[Boltzmann equation in r²SCAN] BaSe3 (P-421m): off-diagonal share of the lattice thermal conductivity at 300 K from r2SCAN Boltzmann transport = 9.12 %, lattice thermal conductivity anisotropy κ_max/κ_min at 300 K (r2SCAN) = 1.11, r2SCAN phonon thermal conductivity κ_ph in the direction of poorest heat conduction at 300 K = 0.96 W/m·K, mean fractional phonon linewidth ⟨Γ/ω⟩ at T = 300 K from r²SCAN = 3.6 %, average κ_L at 300 K (BTE, r2SCAN) = 1.02 W/m·K [measured: thermal conductivity 1.07 W/(m K) (polycrystal, 295 K, total thermal conductivity of a semiconductor)]
[Meep, on r²SCAN] Zr5Re (C2/m): 193 nm extinction ratio as a wire-grid polarizer = 13.8 dB, transmittance of the wire-grid polariser at a wavelength of 193 nm = 32 %
[r²SCAN] LuNi5 (P6/mmm): magnetic moment per atom = 0.3 μB/atom
[r²SCAN] NiRhB (2 0 -3) (C2/m), spin polarization neglected: workfunction = 5.0 eV
[Ziman's formula (on r²SCAN's electron-phonon coupling, with PBEsol's spin-orbit correction)] W2Tc3Al (P4/mmm): temperature coefficient of the phonon-limited resistivity at 300 K = 0.378 % per K
[r²SCAN] SrZnGe (P-6m2): average volume per atom = 25 Å³/atom
[r²SCAN+U] CuCd2(PO4)2 (P-1) (remark: the magnetic order is undecided): largest atom-resolved magnetic moment = 0.72 μ_B, saturation magnetization = 0.00 T, ferromagnetic stabilization energy relative to the lowest competing magnetic order = 0.0 meV per magnetic atom
[r²SCAN] La2CuIn8 (P4/mmm): theoretical band gap = 0.0 eV
[r²SCAN+U] Cu2VO3(AsO4) (Cm): bulk modulus K = 100 GPa
[r²SCAN+U] NdFeO3 (Pnma) (remark: 4f moments left out): largest atom-resolved magnetic moment = 3.93 μ_B, saturation magnetization = 0.00 T, ferromagnetic stabilization energy relative to the lowest competing magnetic order = -228 meV per magnetic atom [measured: ordered moment 4.57 μB (for Fe, 43 K), saturation magnetisation 0.00616 T (orthoferrite, weak net moment of canted antiferromagnet)]
[r²SCAN] Ba3Sn2 (P43212): magnetic moment per atom = 0.0 μB/atom
[r²SCAN] HfSi2O6 (C2/c): bulk modulus K = 90 GPa
[r²SCAN] ZrTi3N (Cmcm), (021) surface: surface formation energy = 2.0 J/m^2
[r²SCAN+rVV10] In4Se3 (Pnnm): κ_lat along the a axis at 300 K from the phonon Boltzmann equation in r2SCAN = 0.66 W/m·K, κ_ph(300 K) parallel to b from the Peierls–Boltzmann equation at the r²SCAN level = 0.56 W/m·K, κ_L,c(300 K) from DFT (r2SCAN) + phonon BTE = 1.18 W/m·K, Λ at κ_cum/κ_L = 0.5 (r2SCAN phonon BTE, 300 K) = 25.6 nm, isotropic average of the lattice thermal conductivity tensor at 300 K without isotopic disorder (phonon Boltzmann equation, r2SCAN meta-GGA) = 0.80 W/m·K, 4ph scattering rate Γ_4ph normalised by the total rate for heat-carrying modes at 300 K (BTE with r2SCAN force constants) = 17.1 % [measured: thermal conductivity 1 W/(m K) (polycrystal, 298 K, spark plasma sintered, micron-sized grains), thermal conductivity 0.84 W/(m K) (polycrystal, 323 K, less the electrons' part, laser flash)]
[r²SCAN] Zr6FeBi2 (P-62m): magnetic moment per atom = 0.0 μB/atom
[r²SCAN] Ba2InOsO6 (Fm-3m): bulk modulus K = 161 GPa
[r²SCAN] In3HfO6 (R-3): volumetric mass density = 7.56 g/cc, decomposition energy ΔE_d (compound minus competing phases) = 179 meV/atom, cohesion energy = 5.26 eV atom⁻¹, total DOS at the Fermi energy = 0.13 per eV per atom
[HSE] AgCuZnSiTe4 (I-4): theoretical minimum direct energy gap = 1.66 eV, theoretical fundamental gap including spin–orbit effects = 1.44 eV
[r²SCAN] ZrAu3 (Pmmn): volumetric mass density = 15.51 g/cc, decomposition energy ΔE_d (compound minus competing phases) = -19 meV/atom, cohesion energy = 4.54 eV atom⁻¹, total DOS at the Fermi energy = 0.49 per eV per atom
[r²SCANh, of the electrons alone, at long wavelengths] cation-ordered orthorhombic ZnTiN2: birefringence = 0.082, refractive index (RI) = 2.601
[r²SCAN] LiSO3Cl (1 1 2) (C2/m): surface formation energy = 0.1 J/m^2
[r²SCAN] SrWN3 (P21/c): volumetric mass density = 7.00 g/cc, decomposition energy ΔE_d (compound minus competing phases) = 85 meV/atom, cohesion energy = 5.62 eV atom⁻¹
[r²SCAN+D4] GaGeTe (R-3m): volumetric mass density = 5.37 g/cc, decomposition energy ΔE_d (compound minus competing phases) = -3 meV/atom [measured: density 5.3 g/cm³ (rhombohedral, directly measured, below X-ray density)]
[r²SCAN] MgGaF5 (1 1 -2) (P-1) (remark: perhaps lowered by a distortion): surface formation energy = 0.5 J/m^2